Simulation summary

Q: What does SevenNet-l3i5 (machine-learned potential) give for Ca3TiCAs2 (P-6m2) (remark: not the ground state)?
A: The volume per atom is 22.8 Å^3/atom.

Task: estimate the PET-OMat-S (machine-learned potential) result for Zr2NbWC4 (C2/m) (+1.2% uniaxial strain along [100]).
Answer: volume per atom 11.9 Å^3/atom

Task: estimate the DFT-PBEsol result for Sc6GaN7 (Immm) (-1% biaxial strain in the (100) plane).
Answer: volume per atom 10.8 Å^3/atom

Task: estimate the DFT-PBEsol result for hcp Lu.
Answer: volume per atom 27.5 Å^3/atom
Measurements on it find a volume of 29.69 Å³/atom (diffraction).

Q: What does DFT-r2SCAN give for wurtzite InSb (P63mc)?
A: The volume per atom is 35.2 Å^3/atom.
As measured, InSb (F-43m) has a volume of 34.12 Å³/atom (diffraction).

Q: What does PET-MAD-S 1.6 (machine-learned potential) give for ε-In$_2$S$_3$?
A: The volume per atom is 22.2 Å^3/atom.
When it is measured, the volume is 21.83 Å³/atom (diffraction).

Task: estimate the PET-OMAD-S (machine-learned potential) result for orthorhombic Ta$_6$ZrC$_7$ (Immm).
Answer: volume per atom 11.1 Å^3/atom

Q: What does DFT-PBEsol give for NaLiTa2O6 (R3)?
A: The volume per atom is 11.3 Å^3/atom.

Q: What does DFT-r2SCAN give for rock-salt HfN (Fm-3m)?
A: The volume per atom is 11.6 Å^3/atom.
Experiment gives it a volume of 11.53 Å³/atom (diffraction).

Q: What does DFT-r2SCAN give for trigonal YGa$_2$N$_3$ (P3m1)?
A: The volume per atom is 13.5 Å^3/atom.

Q: What does DFT-PBEsol give for alpha-HMnO$_2$ (Pnma symmetry before optimization) (remark: not the ground state)?
A: The volume per atom is 8.6 Å^3/atom.
Measurements on it find a volume of 8.72 Å³/atom (diffraction).

Q: What does PET-OMAD-S (machine-learned potential) give for tetragonal Zn$_4$SSe$_2$Te (I$\bar{4}$)?
A: The volume per atom is 22.8 Å^3/atom.

Q: What does DFT-PBE give for tetragonal HfZrSe$_4$ (I$\bar{4}$m2)?
A: The volume per atom is 27.1 Å^3/atom.

Q: What does RPBE give for monoclinic Ag$_3$Cu$_9$Sn$_4$ (Pm) (+3% uniaxial strain parallel to [001])?
A: The volume per atom is 16.8 Å^3/atom.

Task: estimate the PET-MAD-S 1.6 (machine-learned potential) result for CaMgSi (Pnma) (-2.25% biaxial strain in the (001) plane).
Answer: volume per atom 22.1 Å^3/atom
When unstrained CaMgSi (Pnma) is measured, the volume is 22.93 Å³/atom (296 K, diffraction).

Task: estimate the DFT-PBEsol result for GeSc2Se4 (I-4m2).
Answer: volume per atom 22.6 Å^3/atom

Q: What does DFT-PBE give for Heusler NbRu$_2$Al?
A: The volume per atom is 14.8 Å^3/atom.
In the lab, it shows a volume of 14.43 Å³/atom (diffraction).

Q: What does PET-OMat-S (machine-learned potential) give for rh-In$_2$O$_3$ (+1.5% uniaxial strain parallel to [0001])?
A: The volume per atom is 13.4 Å^3/atom.
Experimentally, unstrained In2O3 (R-3c) has a volume of 12.61 Å³/atom (diffraction).

Q: What does PET-OMAD-S+D3(BJ) (machine-learned potential) give for InGa2AlAs4 (P-4m2) (-3.6% uniaxial strain along [100])?
A: The volume per atom is 23.0 Å^3/atom.

Task: estimate the PET-OMAD-S (machine-learned potential) result for monoclinic Sn$_2$Ge$_3$Se$_5$ (C2/m) (ε$_{biax}$ = -2% in the (001) plane).
Answer: volume per atom 22.9 Å^3/atom

Task: estimate the SevenNet-0+D3(BJ) (machine-learned potential) result for orthorhombic GaAlAsSb (Pmm2).
Answer: volume per atom 25.7 Å^3/atom

Q: What does WC give for monoclinic Hf$_3$TiO$_8$ (P2/m) (P = 3 GPa)?
A: The volume per atom is 11.7 Å^3/atom.

Task: estimate the DFT-r2SCAN result for tetragonal Pb$_3$ZrNb$_2$O$_9$ (P4/mmm) (ε$_{biax}$ = -2% in the (001) plane).
Answer: volume per atom 13.4 Å^3/atom

Task: estimate the DFT-r2SCAN result for monoclinic LaTaO$_4$ (P2/c).
Answer: volume per atom 13.8 Å^3/atom
In the lab, LaTaO4 (Cmc21) shows a volume of 13.61 Å³/atom (diffraction).

Q: What does SevenNet-l3i5 (machine-learned potential) give for monoclinic CdSnO$_3$ (C2/m)?
A: The volume per atom is 14.3 Å^3/atom.

Task: estimate the DFT-PBEsol result for GeSn3O8 (Pmmm).
Answer: volume per atom 11.5 Å^3/atom

Task: estimate the PET-MAD-S 1.6 (machine-learned potential) result for trigonal CuBiS$_2$ (P3m1) (P = 2 GPa).
Answer: volume per atom 22.6 Å^3/atom
As measured, CuBiS2 (Pnma) at ambient pressure has a volume of 21.81 Å³/atom (diffraction).

Q: What does MACE-MPA-0 (machine-learned potential) give for L1₁-ordered PtCu?
A: The volume per atom is 14.0 Å^3/atom.

Task: estimate the PET-MAD-S 1.6 (machine-learned potential) result for cubic YAl$_3$N$_4$ (Pm$\bar{3}$m).
Answer: volume per atom 10.3 Å^3/atom

Q: What does DFT-PBEsol give for trigonal Cd$_3$O$_2$S (P$\bar{3}$m1)?
A: The volume per atom is 15.1 Å^3/atom.

Task: estimate the DFT (LDA) result for rhombohedral FeZnTe$_2$ (R3m) (remark: not the ground state).
Answer: volume per atom 25.4 Å^3/atom

Q: What does PET-OMAD-S (machine-learned potential) give for Mg5Cd3S8 (P222) (-1% uniaxial strain along [100])?
A: The volume per atom is 23.3 Å^3/atom.